With r2SCAN+U, we obtain for CrV5(PO4)6 (P1, No. 1) a chromium 3d occupation number per atom of 4.0, a DOS-weighted average of E − E_VBM over occupied Cr 3d states of -3.29 eV, a vanadium 3d occupation number per atom of 3.0, a DOS-weighted average of E − E_VBM over occupied V 3d states of -2.79 eV, a phosphorus 3p occupation number per atom of 1.0 and a DOS-weighted average of E − E_VBM over occupied P 3p states of -6.94 eV.

With r2SCAN+SOC, we obtain for Hf2(PO4)2(SO4) (Cc, No. 9) a valence-band spin-splitting energy of 1 meV and a conduction-band spin splitting Δ_c of 75 meV.

Calculations on C3H8NO6PZn (P21/c, No. 14) with r2SCAN+rVV10 yield an average volume per atom of 8.9 Å³ per atom. In experiments on it, the volume is 9.24 Å³/atom (297 K, diffraction).

Calculations on RbPd2Te3 (R-3m, No. 166) with r2SCAN+rVV10 yield a mean Rb Bader volume of 28.7 Å³, a mean Pd Bader volume of 21.0 Å³ and a mean Te Bader volume of 37.4 Å³.

Calculations on NiRh6Al5 (Cmmm, No. 65) with r²SCAN yield a mean Ni Bader volume of 10.5 Å³, a mean Rh Bader volume of 20.2 Å³ and a mean Al Bader volume of 5.0 Å³.

Calculations on ZnReF6 (R-3, No. 148) with r²SCAN yield a ΔE_hull of 0.0 meV/atom, a cohesive energy of 4.21 eV atom⁻¹, a density of 5.85 g cm⁻³ and a DFT+SOC formation energy of -2.418 eV atom⁻¹.

With r²SCAN, we obtain for Ba6RhAu2 (Pnnm) an orbital-resolved DOS at E_F for Ba 5d (eV⁻¹ per Ba atom) of 0.55, an orbital-resolved DOS at E_F for Rh 4d (eV⁻¹ per Rh atom) of 0.092 and an orbital-resolved DOS at E_F for Au 5d (eV⁻¹ per Au atom) of 0.013.

With r2SCAN+rVV10, we obtain for GeOSe (C2, No. 5) an average electron effective mass of 0.54 m0.